{"compound": "BaPtSi3", "space_group": "I4mm", "method": "WC", "density of states within about 0.2 eV of the Fermi level [states/eV per atom]": 0.334}
{"compound": "CsCu2P", "space_group": "I41/amd", "system": "at 0.5 GPa", "method": "WC", "hole mass (harmonic mean over directions) [m_e]": 0.761}
{"compound": "La2MgO6Pb", "space_group": "R-3", "method": "MACE-MPA-0 (machine-learned potential)", "lowest optical phonon at the zone centre (negative if imaginary) [cm⁻¹]": 38.21}
{"compound": "AlO3V", "space_group": "P63/mmc", "system": "UUDD spin arrangement", "method": "HSE06 hybrid DFT", "net moment [μB/atom]": 0.00}
{"compound": "Al2BGaN4", "space_group": "Imm2", "method": "PET-OMat-S (machine-learned potential)", "volume [Å³/atom]": 10.4}
{"compound": "Cd4MnPd5", "space_group": "P4/mmm", "method": "HSE06 hybrid DFT", "remark": "not the ground state", "calculated band gap [eV]": 0.00}
{"compound": "MgRhRuZr", "space_group": "P-43m", "method": "AM05", "density of states within about 0.4 eV of the Fermi level [states/eV per atom]": 0.503}
{"compound": "C4N5S3", "space_group": "P-1", "system": "at 2 GPa", "method": "r²SCAN+D3(BJ)", "density of states within about 0.4 eV of the Fermi level [states/eV per atom]": 0.161}
{"compound": "CoCu6Pt", "space_group": "P-6m2", "method": "r2SCAN meta-GGA", "elastic constant C13 [GPa]": 108.6, "elastic constant C33 [GPa]": 286.9, "elastic constant C44 [GPa]": 42.84, "largest spin moment on one atom [μB]": 1.950, "Poisson's ratio (Hill average)": 0.365, "longitudinal speed of sound in a polycrystal [km/s]": 4.710}
{"compound": "Au2CuTe4Ti", "space_group": "I-42m", "method": "r2SCAN meta-GGA", "energy of formation [eV/atom]": -0.21}
{"compound": "CuPdTi8Zn2", "space_group": "I4/mmm", "method": "DFT (PBEsol)", "energy of formation [eV/atom]": -0.23}
{"compound": "C20H16Br2", "space_group": "P-1", "system": "biaxial ε∥ = +0.8%, (001) plane", "method": "r²SCAN+D3(BJ)", "energy relative to the unstrained cell [meV/atom]": 0.090, "mean in-plane stress, positive in tension [GPa]": 0.201}
{"compound": "Ta2NbMo3", "space_group": "R-3m", "method": "DFT (PBEsol)", "lowest optical phonon at the zone centre (negative if imaginary) [cm⁻¹]": 118.6}
{"compound": "AlGaK4Li2P4", "space_group": "I222", "system": "at 2 GPa", "method": "HSE06 hybrid DFT", "calculated smallest direct gap [eV]": 2.779}
{"compound": "AuInNi2Sn4", "space_group": "P-3m1", "system": "biaxial ε∥ = -1%, (11-20) plane", "method": "PET-MAD-S 1.6 (machine-learned potential)", "volume [Å³/atom]": 20.4}
{"compound": "MgNiO6Sn2", "space_group": "R3", "method": "DFT (PBEsol)", "energy of formation [eV/atom]": -1.69}
{"compound": "CN4OZr6", "space_group": "C2", "system": "biaxial ε∥ = -1.5%, (001) plane", "method": "r2SCAN meta-GGA", "longest distance from C to its first shell of neighbours [Å]": 2.269, "strain normal to the (001) plane [%]": 1.156}
{"compound": "Fe4IrMnSi2", "space_group": "P-4m2", "method": "PET-OMat-S (machine-learned potential)", "energy of formation [eV/atom]": -0.30}
{"compound": "Cd5S3Se3Zn", "space_group": "P3m1", "method": "SevenNet-l3i5 (machine-learned potential)", "energy of formation [eV/atom]": -0.63}
{"compound": "CoMn3Ni4", "space_group": "P4/mmm", "method": "OFR2", "net moment [μB/atom]": 1.10}
{"compound": "BrN3O3Ru", "space_group": "P63mc", "method": "DFT-LDA", "remark": "doubtful: it includes the strain energy of another functional's geometry", "energy of formation [eV/atom]": -0.37}
{"compound": "Ag2Si2Y", "space_group": "I4/mmm", "method": "SCAN+rVV10", "energy of formation [eV/atom]": -0.46}
{"compound": "Y2Pd6In", "space_group": "P-3m1", "method": "r2SCAN meta-GGA", "bulk modulus [GPa]": 122}
{"compound": "hexagonal CsNiF3", "space_group": "P63/mmc", "system": "spins alternating (0001) planes", "method": "HSE06 hybrid DFT", "calculated smallest direct gap [eV]": 6.439, "largest spin moment on one atom [μB]": 1.770, "experiment": "CsNiF3 (P63/mmc): ordered moment 2.26 μB (for Ni, neutron diffraction)"}